{"compound": "rutile tin dioxide", "method": "PBEsol on HSE06 bands + SOC", "electron mobility at 300 K (mean over directions) [cm²/(V s)]": 338.8, "electron mobility at 300 K (in the basal plane) [cm²/(V s)]": 290.9, "electron mobility at 300 K (along c) [cm²/(V s)]": 434.6, "electron mobility at 300 K (in the strained plane, on average) [cm²/(V s)]": 290.9, "electron mobility at 300 K (normal to the strained plane) [cm²/(V s)]": 434.6, "measured": "electron mobility 240 cm²/(V s) (rutile, highest reported, undoped), electron mobility 240 cm²/(V s) (single crystal, 295 K, Hall mobility, Hall effect), electron mobility 260 cm²/(V s) (single crystal, undoped)"}
{"compound": "hawleyite (cadmium sulphide)", "method": "PBEsol on HSE06 bands + SOC", "electron mobility at 300 K (mean over directions) [cm²/(V s)]": 384.6, "electron mobility at 300 K (in the strained plane, on average) [cm²/(V s)]": 384.6, "electron mobility at 300 K (normal to the strained plane) [cm²/(V s)]": 384.6, "hole mobility at 300 K (mean over directions) [cm²/(V s)]": 30.24, "hole mobility at 300 K (in the strained plane, on average) [cm²/(V s)]": 30.24, "hole mobility at 300 K (normal to the strained plane) [cm²/(V s)]": 30.24, "measured": "electron mobility 20 cm²/(V s) (sphalerite); CdS (P63mc): hole mobility 0.005 m²/(V s), or 50 cm²/(V s) (300 K, pure)"}